First-principles data

At the HSE06 hybrid DFT level, rhombohedral CaCd2Zn2Te5 in R3m (uniaxially strained by -0.75% along [0001]) (remark: without LO-TO splitting) shows a top optical phonon of 232 cm⁻¹.
According to GGA-PBEsol, tetragonal ordered Ga0.2Al0.8N in I-4 (at 5 GPa) (remark: without LO-TO splitting) has a top optical phonon of 745 cm⁻¹.
According to r2SCAN meta-GGA, tetragonal MgInZr8Ag2 in I4/mmm has an energy of formation of -0.14 eV per atom.
According to GGA-PBEsol, orthorhombic Ga2NSb in Pmc21 (uniaxially strained by -2.4% along [100]) has a calculated band gap of 0.00 eV.
At the r2SCAN meta-GGA level, BaAu2O4 in I41/a (-1.2% uniaxial strain along [001]) shows a lowest optical phonon at the zone centre (negative if imaginary) of 87.37 cm⁻¹, a mean electronic relative permittivity of 5.780 and a long-wavelength refractive index (mean over directions) of 2.404.
According to GGA-PBEsol, monoclinic CsH2P in Cm has a static permittivity of 9.9.
According to GGA-PBEsol, tetragonal MnRh2Al3 in P4/mmm (+0.75% isotropic strain within the (001) plane) has a volume of 13.0 Å³ per atom.
According to r2SCAN meta-GGA, tetragonal MoCr8 in I4/mmm (remark: without LO-TO splitting) has a top optical phonon of 373 cm⁻¹.
At the GW (G₀W₀@HSE06) level, monoclinic VO4 in C2/c shows a calculated smallest direct gap of 3.451 eV.
At the GGA-PBEsol level, orthorhombic TiNiCu in Cmcm shows a density of states within about 0.2 eV of the Fermi level of 0.928 states/eV per atom, a shear modulus (Hill average) of 51.08 GPa, a Young's modulus (Hill average) of 138.9 GPa, a Poisson's ratio (Hill average) of 0.359, a longitudinal speed of sound in a polycrystal of 5.532 km/s and a transverse speed of sound in a polycrystal of 2.592 km/s.
According to GGA-PBEsol, rhombohedral Li2LuO6Br in R-3 (at 8 GPa) (remark: doubtful: two programs disagree under PBEsol; without LO-TO splitting) has a top optical phonon of 723 cm⁻¹.
At the HSE06 hybrid DFT level, tetragonal Co2Ni3Cu in P4/mmm shows a net moment of 0.98 μB per atom.
At the DFT-LDA level, monoclinic Ca3Cd2P4 in C2/m (remark: doubtful: it includes the strain energy of another functional's geometry) shows an energy of formation of -0.82 eV per atom.
According to HSE06 hybrid DFT, V2Al in Cmcm has a calculated band gap of 0.00 eV.
At the RPA@PBEsol level, tetragonal VCuPd2 in I-4m2 (remark: doubtful: it includes the strain energy of another functional's geometry) shows an energy of formation of -0.22 eV per atom.
According to r2SCAN+rVV10, trigonal ordered ZrS1.5Te0.5 in P3m1 has an elastic constant C33 of 32.54 GPa, an elastic constant C44 of 6.29 GPa and a Poisson's ratio (Hill average) of 0.262.
At the PET-MAD-S 1.6+D3(BJ) (machine-learned potential) level, trigonal SrMg2F6 in P-31m shows an elastic constant C44 of 49.21 GPa, a Poisson's ratio (Hill average) of 0.296, a longitudinal speed of sound in a polycrystal of 6.084 km/s, a transverse speed of sound in a polycrystal of 3.275 km/s and an elastic Debye temperature of 457.4 K.
At the DFT-LDA level, tetragonal ordered TiZn0.75Hg0.25 in I4/mmm shows a calculated band gap of 0.00 eV.
According to HISS+SOC, tetragonal Na2UO4 (sodium monouranate) in I4/mmm has a calculated band gap of 4.30 eV.
At the optB88-vdW level, cubic ZrFe5 in F-43m (at 5 GPa) shows a net moment of 1.64 μB per atom.
According to GW (G₀W₀@PBEsol), ZnBi2SnO6 in R3 has a calculated smallest direct gap of 4.325 eV.
According to GGA-PBEsol, monoclinic Li4Ag4SeS3 in Cm has a volume of 17.7 Å³ per atom.
According to BLYP, trigonal Pb2Sn2CdTe5 in P3m1 has a calculated smallest direct gap of 1.060 eV.
In the lab, GaAsO4 (P3121) shows a volume of 13.63 Å³/atom (293 K, diffraction). According to DFT-LDA, GaAsO4 in Cmmm has a volume of 9.3 Å³ per atom.